First-principles data

Formula; Symmetry; Case; Method; V/N [Å3/atom]; expt.
AgCu2Sb; R-3m; at 4.5 GPa; SevenNet-l3i5 (machine-learned potential); 16.3; -
SrCaSn2O6; Imm2; -; SevenNet-l3i5 (machine-learned potential); 13.4; -
4H-CdTe; P63mc; -; DFT (PBEsol); 33.9; CdTe (F-43m): volume = 34.01 Å³/atom (diffraction)
GeSi4C4Sn; P3m1; +1% biaxial strain in the (10-10) plane; GFN1-xTB (tight binding); 13.8; -
ordered Hf0.25Ti0.75Si; Pm; +2.4% biaxial strain in the (001) plane; PET-OMat-S (machine-learned potential); 16.0; -
ZrTi6N7; C2/m; -1.5% biaxial strain in the (001) plane; SevenNet-l3i5 (machine-learned potential); 9.8; -
AlBN2; P-6m2; at 0.5 GPa; PBE+D3; 12.2; -
ordered Zr0.5Ti0.5O2; I-4m2; -; DFT (PBEsol); 12.7; -
HgZn2Sn3P6; P-4m2; -2% biaxial strain in the (110) plane; PW91; 24.1; -
Ni3Sn2Bi2; Cm; -1% biaxial strain in the (010) plane; DFT (PBEsol); 18.7; -
BiFe2SbO6; Cm; -2% biaxial strain in the (100) plane; SevenNet-0 (machine-learned potential); 13.7; -
SnGe2SiO8; P2/m; -1% biaxial strain in the (001) plane; DFT (PBEsol); 9.6; -
Mo4SSe7; P3m1; -1.6% biaxial strain in the (0001) plane; PBE+D3(BJ); 18.9; -
NiCu9; P-6m2; -1% uniaxial strain along [11-20]; MACE-MPA-0 (machine-learned potential); 11.9; -
CoPdGe; P3m1; -; MACE-MPA-0 (machine-learned potential); 14.1; -
monoclinic ZrO2; -; -0.75% uniaxial strain along [010]; PET-MAD-S 1.6 (machine-learned potential); 11.8; unstrained ZrO2 (P21/c): volume = 11.70 Å³/atom (diffraction)